Computed values

r²SCAN run on (110)-oriented ZnAgTi₄ surface (P4/mmm), thickness t = 8.3 Å finished: computed band-gap energy = 0.00 eV
HSE run on (112̄0)-oriented Y₄N₃ surface (R3̄m), thickness t = 8.6 Å finished: computed band-gap energy = 0.00 eV
HSE run on PtTbSb (F4̄3m) (remark: doubtful) finished: computed band-gap energy = 0.81 eV
rVV10 run on Cr2PdTe6 (P-31m), sheet, 2 layers finished: computed band-gap energy = 0.00 eV
GGA-PBEsol run on Pd₃CoSe₆ (R3̄) finished: computed band-gap energy = 0.00 eV
HSE run on TaTi2Cr3P3 (Amm2) finished: computed band-gap energy = 0.00 eV
HSE run on LaRhAsF (P4/nmm), (101) surface, 3.6 Å film finished: computed band-gap energy = 0.48 eV
GGA-PBEsol run on (100)-oriented IrFeCaP₂ surface (I4̄m2), thickness t = 5.8 Å finished: computed band-gap energy = 0.00 eV
HSE12s run on CsH2N (P21/m), (110) surface, 9.6 Å film finished: computed band-gap energy = 2.86 eV
HSE run on La2NiAgZn (P21/m), (010) surface, 6.7 Å film finished: computed band-gap energy = 0.00 eV
HSE run on ZnAu₂Y₃, (110) film, roughly 13 Å in thickness, outermost Au sites occupied by Li finished: computed band-gap energy = 0.00 eV
HSE12s+SOC run on InGaAl2O6 (C2/c) finished: computed band-gap energy = 3.89 eV
HISS run on Ni₂Sr₂As₂N (P1̄) finished: computed band-gap energy = 0.00 eV
r²SCAN run on (101̄0)-oriented YKTe₂ surface (R3̄m), thickness t = 7.7 Å finished: computed band-gap energy = 0.72 eV
HSE run on Ni₂PdP, (010) film, thickness ≈ 8 Å, indices referred to the ordered cell finished: computed band-gap energy = 0.00 eV
HISS+SOC run on (112̄0)-oriented SnTi₂O₆ surface (P3̄1m), thickness t = 10.0 Å finished: computed band-gap energy = 4.71 eV
r2SCAN+rVV10 run on GaIrV (P6̄2m) finished: computed band-gap energy = 0.00 eV
HSE run on potassium hydrogen selenite (KHSeO₃) (P1̄) finished: computed band-gap energy = 5.85 eV
HSEsol run on Au6Ag5In (Immm), (001) surface, 18.2 Å film finished: computed band-gap energy = 0.00 eV
HSE06+D3(BJ) run on Hf2TaSe3Te3 (Cm) finished: computed band-gap energy = 0.00 eV
HISS run on zinc metastannate (ZnSnO₃) (Pnc2), (010) slab, thickness t = 11.7 Å finished: computed band-gap energy = 3.41 eV; vs expt.: bulk ZnSnO3 (R-3): optical gap 3.7 eV (at an unstated temperature, by optical absorption)
HSE run on (110)-oriented CuCo₂Hf₃ surface (P4/mmm), thickness t = 6.7 Å finished: computed band-gap energy = 0.00 eV
M06-SX run on AlGaSeS (P3m1) finished: computed band-gap energy = 2.33 eV
mBEEF run on (100)-oriented Nb₅HfC₄ surface (C2/m), thickness t = 13.2 Å finished: computed band-gap energy = 0.00 eV
HSE run on GaAg₂CaS₄ (I4̄2m) finished: computed band-gap energy = 0.00 eV
HSE12 run on (001)-oriented HgAuS surface (C2/m), thickness t = 12.9 Å finished: computed band-gap energy = 0.00 eV
GGA-PBEsol run on Zr₁₂C₆AsP₂Se₃ (P6̄2m) finished: computed band-gap energy = 0.00 eV
r²SCAN run on MgCaS₂O₈ (P3̄m1) finished: computed band-gap energy = 6.60 eV
HSE12 run on lutetium niobate (LuNbO₄) (C2/m) finished: computed band-gap energy = 5.48 eV
HSE12s run on ordered Ta₀.₂₅Nb₀.₇₅Se₂ (P3̄m1) finished: computed band-gap energy = 0.00 eV
HSE12s run on KNaLaNbO5 (P4/nmm), (100) surface, 8.6 Å film finished: computed band-gap energy = 4.30 eV
GGA-PBEsol run on Zr2Ti2Fe2As3 (Amm2) finished: computed band-gap energy = 0.00 eV